Simulation summary

With r²SCANh, we obtain for monoclinic Bi1 O3 Sr1 in P2₁/c, monoclinic an average volume per atom of 15.3 A^3/atom. Experimentally, it has a volume of 15.38 Å³/atom (diffraction). Calculations on orthorhombic In3 Pd1 Sn1 in C222₁, orthorhombic (no spin) with r²SCAN+rVV10 yield an average volume per atom of 24.1 A^3/atom.